Computed values

According to DFT-HSE06, LiUSe2 (R-3m) has a volume per atom of 24.6 Å^3/atom. At the DFT-r2SCAN level, the (331) surface of cubic SnRh$_2$Sc (Fm$\bar{3}$m) shows a γ$_{surf}$ of 1.45 J/m². At the DFT-r2SCAN level, TlLaO3 (P21/m) shows a first-step weight loss due to O$_2$ release of 2.0 %. According to DFT-r2SCAN, orthorhombic IrRhB (Pnma) has a volume per atom of 11.6 Å^3/atom. According to DFT-PBE, hexagonal CaF$_2$ (P6$_3$/mmc) has a volume per atom of 12.9 Å^3/atom. Measurements on CaF2 (Fm-3m) find a volume of 13.59 Å³/atom (diffraction). At the r2SCAN+rVV10 level, rhombohedral Fe$_3$Mg$_4$O$_7$ (R$\bar{3}$m) (remark: the magnetic order is undecided) shows a magnetic moment of 0.86 μ_B/atom. At the DFT-PBE level, RbDyO2 (R-3m) shows a volume per atom of 17.5 Å^3/atom. In the lab, it shows a volume of 16.96 Å³/atom (diffraction). At the DFT-r2SCAN level, PtO2 (Pa-3) shows an optical dielectric constant calculated with r2SCAN of 12.60.